Computed values

compound & symmetry & system & theory & remark & result \\
\hline
Na5SiP3 & P21/c & - & G0W0 from r2SCAN & - & lowest direct r2SCAN+G0W0 bandgap 2.58 eV; energy difference between the lowest direct and fundamental quasiparticle gaps (G₀W₀, r²SCAN starting point) 0.06 eV \\
BiNb3O10 & P-1, No. 2 & - & r2SCAN & - & enthalpy of formation -2.34 eV per atom \\
PrCoSn2 & P21/m & (100) surface & r2SCAN & - & NH3 adsorption energy ΔE_ads in the molecular state from r2SCAN -0.89 eV \\
CaPt2Al2 & I4/mmm, No. 139 & (001) face & r2SCAN & - & γ_surf 1.28 J m⁻² \\
CsCuHfSe3 & Cmcm & elements: metals & r2SCAN+rVV10 & another defect is cheaper & lowest antisite pair formation energy 2.13 eV \\
SnBr2F2 & I4/mmm, No. 139 & - & rev-vdW-DF2 & - & ρ 3.97 g/cm^3; decomposition energy (negative if stable) -18 meV per atom \\
pyrochlore La2Hf2O7 & Fd-3m & - & an estimate of Ce³⁺'s light (PBEsol ΔSCF and a learned potential's force constants) & - & Ce(III) luminescence Stokes shift (est.) 0.14 eV; estimated spectral width of each of the two luminescence bands of trivalent cerium at 300 K 153 meV \\
Ca12Sb3(BO3)4As & P63/mmc & - & r2SCAN & - & enthalpy of formation -2.61 eV per atom \\
LuIr2B2 & I4/mmm, No. 139 & (103) face & PBEsol & - & work function 4.33 eV \\
Li2CaS2 & P-3m1 & - & r2SCAN+rVV10 & - & modulus of rigidity 39 GPa; Young's modulus 93 GPa \\
Ca27Mn4SnO32 & Cmmm, No. 65 & neutral manganese monovacancy (VMn), Mn-rich regime & r2SCAN+U & - & E_form 0.29 eV \\
CaTiAl4 & P4/nmm, No. 129 & - & r2SCAN & - & mean atomic volume 20.9 A^3/atom \\